Crystal & Symmetry & System & Functional & Remark & Volume [Å³ per atom] & lab value \\
\hline
ordered Cd0.5Mg0.25Zn0.25S0.5Se0.5 & P3m1 & (2+2) SL & DFT (PBEsol) & - & 24.5 & - \\
zirconium nitride & P63/mmc & - & PW91 & - & 12.0 & ZrN (Fm-3m): volume 11.99 Å³/atom (diffraction) \\
AuPt & Cmmm & (1+1) SL & EAM (force field) & - & 16.3 & - \\
WMoSe4 & P-6m2 & - & GFN1-xTB (tight binding) & - & 19.4 & - \\
infinite-layer CoSrO2 & - & - & rigid-ion Morse (force field) & doubtful: it relaxed to a cell whose proportions differ from the given one's by over 8% & 14.0 & - \\
ordered ZnSe0.5S0.5 & P-4m2 & - & Stillinger-Weber (force field) & - & 21.5 & - \\
Pb & Fm-3m & - & EAM (force field) & - & 30.3 & volume 30.32 Å³/atom (diffraction) \\
Na2GeO3 & Cmc21 & - & MACE-MPA-0 (machine-learned potential) & - & 14.5 & volume 13.83 Å³/atom (diffraction) \\
NiPdCoFe & R3m & - & DFT (PBE) & - & 12.5 & - \\
yttrium niobate & P21 & - & DFT (PBE) & - & 12.2 & YNbO4 (C2/c): volume 12.36 Å³/atom (diffraction) \\
SnIn & P3m1 & (2+2) SL & DFT (PBEsol) & - & 25.8 & - \\
Ni2CrTiSb2 & R3m & - & DFT (PBEsol) & - & 16.8 & - \\